DFT results

[N12] Sc4GeSe3 (space group I4/mmm), neutral vacancy on the Se sublattice (site 2 of 2), 32 atoms/cell: DOS within ~0.4 eV of E_F = 0.473 states/eV per atom
[SevenNet-l3i5 (machine-learned potential)] FeCo3Ge (space group Cmcm): average volume per atom = 11.5 Å³/atom
[HSE06] BaPb2C2O6F2 (space group R-3m), 2D slab, layer count 1: IP = 6.14 eV
[LDA] TiNi6Ge6(10-11) surface (space group P6/mmm), slab thickness = 7.5 Å: magnetic moment per atom = 0.00 μB/atom
[r²SCAN+rVV10] double perovskite Y2CoMnO6(010) surface, slab thickness = 8.3 Å (remark: doubtful: it includes the strain energy of another functional's geometry): surface energy σ = 1.79 J/m2
[LDA] Zr2Pt3Si4 (space group Cmce): DOS within ~0.4 eV of E_F = 0.358 states/eV per atom
[HSE06] B3N2As (space group P3m1), neutral antisite B on the As sublattice (site 1 of 2), 48 atoms/cell: DOS within ~0.4 eV of E_F = 0.042 states/eV per atom
[vdW-DF-C09] Pd5ZnBi (space group P4/mmm): DOS within ~0.4 eV of E_F = 0.547 states/eV per atom
[PBEsol] TaRhAl2 (space group P4/mmm), (110) surface, 12.4 Å film (remark: doubtful): DOS within ~0.2 eV of E_F = 0.486 states/eV per atom
[WC] Ba3Ti2S7 (space group I4/mmm), neutral vacancy on the Ti sublattice, 24-atom supercell, referenced to the pure elements (remark: doubtful: it includes the strain energy of another functional's geometry): energy of formation = 7.27 eV
[r²SCAN+D4] Cd5B3O9Cl (space group Cm), neutral vacancy on the O sublattice (site 2 of 5), 36-atom supercell, referenced to the pure elements (remark: doubtful: it includes the strain energy of another functional's geometry): energy of formation = 5.08 eV
[HSE06] ordered ZnS0.4Te0.6 (space group I-4m2): formation energy per atom = -0.71 eV atom⁻¹
[HSE06] PtAgCuAl9 (space group P4mm), neutral C interstitial defect, 48-atom supercell, referenced to the pure elements (remark: doubtful: it includes the strain energy of another functional's geometry): energy of formation = 1.41 eV
[r²SCAN] K3NbSe2Te2(110) surface (space group Fmm2), slab thickness = 20.2 Å: IP = 5.38 eV
[r²SCAN+rVV10] Sc6Zn2CS (space group C2/m): formation energy per atom = -0.79 eV atom⁻¹
[mBEEF] CdZnSSe (space group Pmn21), As on the Se site, 1 out of 8: computed largest eigenvalue gap in the neighborhood of the Fermi level = 1.705 eV, computed occupied-unoccupied gap = 0.000 eV; vs experiment: Cd0.5Zn0.5S0.5Se0.5 (wurtzite, P63mc): band gap 2.43 eV (film, 300 K, optical transmission)